Task: estimate the LDA result for h-YFO in P6_3/mmc, no. 194 (+1.5% biaxial strain in the (0001) plane) (remark: not the ground state).
Answer: DOS within ~0.2 eV of EF 0.750 states/eV per atom, DOS spin polarization near EF -65.75 % and largest on-site spin moment 2.786 Bohr magnetons

Task: estimate the RPBE result for Li4GeCS6 in Cm, no. 8.
Answer: formation energy per atom -0.65 eV/atom

Task: estimate the PBE+D3(BJ) result for zirconium(IV) selenide (ZrSe2) in P-3m1, no. 164.
Answer: Hill shear modulus 26.65 GPa, modulus of elasticity (Hill average) 63.96 GPa, elastic stiffness constant C11 110.5 GPa, elastic stiffness constant C12 22.12 GPa, elastic stiffness constant C13 8.73 GPa and elastic stiffness constant C33 48.70 GPa

Task: estimate the r2SCAN result for silver sesquioxide (Ag2O3) in Pn-3m, no. 224.
Answer: DOS within ~0.2 eV of EF 0.739 states/eV per atom

Q: What does SevenNet-l3i5 (machine-learned potential) give for tellurium(IV) oxide (TeO2) in P2_12_12_1, no. 19?
A: The mean atomic volume is 16.8 Å^3/atom.
In experiments on it, the volume is 15.23 Å³/atom (diffraction).

Task: estimate the PBE result for Cu6InBi in Pmm2, no. 25 (+3.6% biaxial strain in the (001) plane).
Answer: DOS within ~0.2 eV of EF 0.299 states/eV per atom, strain energy per atom 11.72 meV per atom and average in-plane normal stress (+ tensile, − compressive) 3.243 GPa

Task: estimate the PBEsol result for Mg3Zn2CdS3Se3 in P31m, no. 157 (-1.2% uniaxial strain along [0001]).
Answer: average lateral strain 0.356 %

Task: estimate the PBEsol result for a two-dimensional crystal of LiBiBr4 (+1% biaxial strain in its plane).
Answer: average electron effective mass 0.39 m_e

Task: estimate the PBEsol result for ZnLiAl in P4mm.
Answer: mean atomic volume 16.6 Å^3/atom

Q: What does PBE give for Sr3Hf2SnO9 in P4/mmm, no. 123?
A: The crystal density is 6.936 g/cm3, the mean nearest-neighbor separation is 2.229 Å, the a is 4.137 Å, the lattice parameter c is 12.35 Å and the mean Sn-site bond distance (CN = 6) is 2.061 Å.

Q: What does PBEsol give for Sc4Se3Te3 in C2 (+1.2% shear strain between [010] and [001])?
A: The strain energy per atom is 0.305 meV per atom and the stress in shear is 0.321 GPa.

Task: estimate the optB88-vdW result for platinum disulphide (PtS2) in P-3m1, no. 164 (remark: doubtful: it relaxed to a cell whose proportions differ from the given one's by over 8%).
Answer: elastic stiffness constant C33 29.16 GPa and elastic stiffness constant C44 24.97 GPa

Task: estimate the RPBE result for Al3As2Sb in P3m1, no. 156.
Answer: bulk modulus K 56 GPa

Task: estimate the PET-MAD-S 1.6 (machine-learned potential) result for In5PAsSb3 in R3m.
Answer: Hill shear modulus 21.84 GPa, modulus of elasticity (Hill average) 56.93 GPa, elastic stiffness constant C11 80.34 GPa, elastic stiffness constant C12 32.28 GPa, elastic stiffness constant C13 29.62 GPa and elastic stiffness constant C33 90.17 GPa

Task: estimate the rev-vdW-DF2 result for Nb2WMoSe8 in Pmm2, no. 25.
Answer: DOS within ~0.4 eV of EF 0.560 states/eV per atom

Task: estimate the GFN1-xTB (tight binding) result for InAl5P6 in Cm, no. 8 (-3% uniaxial strain along [010]).
Answer: strain energy per atom 6.201 meV per atom and axial stress under uniaxial loading (tensile positive) -3.027 GPa

Q: What does PBEsol give for Ba2FeTaO6 in P4/mmm (at 6 GPa)?
A: The a is 3.947 Å, the lattice parameter c is 8.078 Å, the crystal density is 8.014 g/cm3, the mean nearest-neighbor separation is 2.113 Å, the distance from tantalum to the closest atom in its first coordination shell is 1.957 Å and the longest Ta–X distance (X = first-shell neighbor) is 1.974 Å.

Q: What does vdW-DF-cx give for TiNbW2Co8 in P3m1 (remark: doubtful: it includes the strain energy of another functional's geometry)?
A: The formation energy per atom is -0.16 eV/atom.

Task: estimate the GW (G0W0@PBEsol) result for wurtzite GaN in P63mc.
Answer: calculated minimum direct band gap 2.767 eV
In experiments on it, the band gap is 3.39 eV (2H, direct).

Task: estimate the PBE result for WMo3Te8 in Pmm2, no. 25 (remark: doubtful).
Answer: average electron effective mass 0.48 m_e

Task: estimate the WC result for Sc3NiSi3 in C2/m, no. 12.
Answer: DOS within ~0.4 eV of EF 0.577 states/eV per atom

Task: estimate the PBE+D3(BJ) result for WMoS2Se2 in P3m1, no. 156 (+4.5% biaxial strain in the (0001) plane, other dimensions held) (remark: without LO-TO splitting).
Answer: highest-frequency Γ mode without LO–TO splitting 416 1/cm

Task: estimate the r2SCAN result for Pt4GeSi3 in Pm, no. 6.
Answer: DOS within ~0.2 eV of EF 0.213 states/eV per atom

Q: What does LDA give for In2AuSn in P-3m1?
A: The DOS within ~0.2 eV of EF is 0.458 states/eV per atom and the average electron speed at the Fermi level is 9.038 10⁵ m/s.